Calculated properties

triclinic copper tungstate was studied in r2SCAN, where its a-axis lattice constant equals 4.691 Å, its b-axis lattice constant equals 4.897 Å, its unit-cell parameter c equals 5.875 Å, its crystal density equals 7.743 g/cc, its mean nearest-neighbour (NN) spacing equals 1.854 Å and its shortest Cu nearest-neighbour distance equals 1.916 Å. In the lab, it shows a = 4.71, b = 5.845, c = 4.888 Å (on the paper's own axes) and a density of 7.5 g/cm³ (298 K).

V₇Co [Pm3̄, #200] was studied in MACE-MPA-0 (machine-learned potential) (remark: without LO-TO splitting), where its highest Γ-point phonon frequency equals 193 1/cm.

Within r2SCAN, a 2D form of ordered In₀.₅Ga₀.₅S₀.₅Se₀.₅ (both in-plane lattice constants changed by +0.75%) is found to have an average electron effective mass of 0.32 m₀.

Within HSE06, CrW₃C₂N₂ [P3m1, #156] (remark: without LO-TO splitting) is found to have a highest Γ-point phonon frequency of 750 1/cm.